Calculated properties

trigonal Rh3 Ru7 [P3m1], +3% (10-10) biaxial strain by PET-MAD-S 1.6 (machine-learned potential) → energy difference ΔE with respect to the unstrained lattice 37.35 meV per atom, average in-plane stress (tensile positive) 14.32 GPa
tetragonal Ag1 Hf2 La1 O6 [P4/mmm] by MACE-MPA-0 (machine-learned potential) → C44 63.84 GPa, polycrystalline Poisson's ratio ν (Hill average) 0.316, polycrystalline longitudinal elastic wave velocity v_l 5.804 km/s, v_t (polycrystal) 3.008 km/s, Debye temperature from elastic wave velocities 417.3 K
tetragonal In1 P1 S4 [I-4], (100)-plane biaxial strain: +1.5%, cell clamped out of plane by DFT-r2SCAN → calculated minimum direct band gap 2.878 eV [experiment: unstrained In1 P1 S4 (I-4): band gap = 3.44 eV]
hexagonal Ag1 Al1 Cu2 [P-6m2] by DFT-PBEsol → calculated band gap E_g 0.0 eV
tetragonal Mg1 O2 Zn1 [P-4m2], -1% (001) biaxial strain by SevenNet-l3i5 (machine-learned potential) → energy difference ΔE with respect to the unstrained lattice 0.761 meV per atom, average in-plane stress (tensile positive) -1.006 GPa
monoclinic Pb4 S1 Se1 Te2 [C2] by r²SCAN+rVV10 (remark: doubtful: it includes the strain energy of another functional's geometry) → energy relative to the Pmm2 ordering 8.600 meV per atom
orthorhombic Ge1 Si2 Sn1 [Pmma], [100] axis strained by +1.6%, remaining dimensions unchanged by DFT (LDA) → mean NN distance 2.450 angstrom, distance from silicon to the closest atom in its first coordination shell 2.397 angstrom, first-shell Si bond distance (max.) 2.426 angstrom
rhombohedral Li2 O6 Ta1 V1 [R3] by DFT-PBEsol → average volume per atom 10 Å³ per atom
monoclinic Fe2 Ni1 Pt1 [P2/m] by DFT (LDA) → magnetic moment per atom 1.6 μB/atom
trigonal Ru1 Si1 V1 [P31m] by r²SCAN+rVV10 (remark: doubtful: it includes the strain energy of another functional's geometry) → enthalpy of formation -0.5 eV/atom
PbSnTe2 [Pmma], +0.5% biaxial strain in the (001) plane by WC (remark: doubtful) → DOS near E_F (about ±0.2 eV) 0.099 states/eV per atom
Ba2SnTiO6 [Amm2], +1.5% uniaxial strain along [010] by DFT-PBEsol → first-shell Ba bond distance (max.) 2.996 angstrom, average transverse strain -0.261 %
rhombohedral iron palladium [R-3m], -1% (10-10) biaxial strain by DFT (LDA) → average volume per atom 13 Å³ per atom
InAl3O6 [R-3] by DFT-r2SCAN → C13 74.89 GPa, C33 328.5 GPa, C44 79.12 GPa, polycrystalline Poisson's ratio ν (Hill average) 0.253, polycrystalline longitudinal elastic wave velocity v_l 8.490 km/s, v_t (polycrystal) 4.881 km/s
WS2, sheet, +1.5% biaxial strain in its plane by DFT (LDA) → electron affinity (EA) 4.2 eV
antimony(III) telluride, 2D sheet, under an in-plane biaxial strain of -3% by DFT-PBEsol → softest optical mode frequency at q = 0 (negative if unstable) 48.63 cm⁻¹
tetragonal Ag1 Na1 Se1 [P4/nmm], (001)-plane biaxial strain: +1.5%, cell clamped out of plane by DFT-PBE (remark: doubtful: the pseudopotential, basis or grid may have caused an error; without LO-TO splitting) → maximum zone-center phonon frequency (no LO-TO splitting) 146 cm⁻¹
cubic BTO [Pm-3m] by GW (G₀W₀@LDA) → calculated minimum direct band gap 3.207 eV [experiment: band gap = 3.41 eV (thermal gap from high-temperature equilibrium conductivity (above 600 C), conductivity minimum vs PO2)]
VHfTaC3 [P-3m1] by PET-OMat-S (machine-learned potential) (remark: without LO-TO splitting) → maximum zone-center phonon frequency (no LO-TO splitting) 692 cm⁻¹
tetragonal Ba2 Ca1 Se6 W1 [I4/m] by PET-MAD-S 1.6 (machine-learned potential) → G_VRH 12.69 GPa, Hill Young's modulus E_H 35.13 GPa, C11 69.89 GPa, C12 38.56 GPa, C13 37.68 GPa, C33 91.42 GPa
triclinic Be2 Cd3 O6 Zn1 [P1] by SevenNet-0+D3(BJ) (machine-learned potential) → enthalpy of formation -1.6 eV/atom
GaAl2As3 [Imm2], +2% biaxial strain in the (001) plane by HSE06@PBE → calculated minimum direct band gap 1.841 eV
HfO2 [Pca21] by GW (G₀W₀@PBE) → calculated minimum direct band gap 6.253 eV [experiment: HfO2 (phase not stated): smallest direct gap = 5.9 eV]
HfSiC2 [P63mc] by DFT-PBE → Debye temperature from elastic wave velocities 397.0 K
TiTaMo6 [P4/mmm], at 6 GPa by revPBE → DOS near E_F (about ±0.2 eV) 0.569 states/eV per atom
orthorhombic Co2 Fe2 Ni1 Pt1 [Amm2], -2% (001) biaxial strain by DFT-PBE → DOS near E_F (about ±0.4 eV) 0.991 states/eV per atom, spin polarization around the Fermi energy -57.48 %, largest local magnetic moment (spin contribution) 2.784 μB, energy difference ΔE with respect to the unstrained lattice 3.413 meV per atom, average in-plane stress (tensile positive) -1.669 GPa
orthorhombic C1 Ge1 Si8 [Imm2] by DFT (LDA) → average volume per atom 18 Å³ per atom
NaAgSc2Te2Se2 [P4/mmm], +5.4% shear strain between [110] and [001] by DFT-r2SCAN → DOS near E_F (about ±0.2 eV) 0.223 states/eV per atom, energy difference ΔE with respect to the unstrained lattice 5.116 meV per atom, σ_shear 1.266 GPa
Ba2MnMoO6 [Fm-3m], +1.5% biaxial strain in the (001) plane by DFT-PBEsol → magnetic moment per atom 0.4 μB/atom
2H-WSe2 [P63/mmc], at 6 GPa by PBE+D3(BJ) → unit-cell parameter a 3.222 angstrom, lattice parameter c 12.21 angstrom, volumetric mass density 10.34 g/cm3, mean NN distance 2.516 angstrom, distance from selenium to the closest atom in its first coordination shell 2.516 angstrom, first-shell Se bond distance (max.) 2.516 angstrom [experiment: WSe2 (P63/mmc) at ambient pressure: a = 3.277, c = 12.947 Å (X-ray diffraction); WSe2 (hexagonal, P63/mmc) at ambient pressure: density = 9.2 g/cm³ (298 K)]
monoclinic Ge1 O8 Si3 [C2/m] by DFT-PBE → average volume per atom 8 Å³ per atom
monoclinic Cu1 Zn4 [C2/m], +2% [100] uniaxial strain by MACE-MPA-0 (machine-learned potential) → average volume per atom 14 Å³ per atom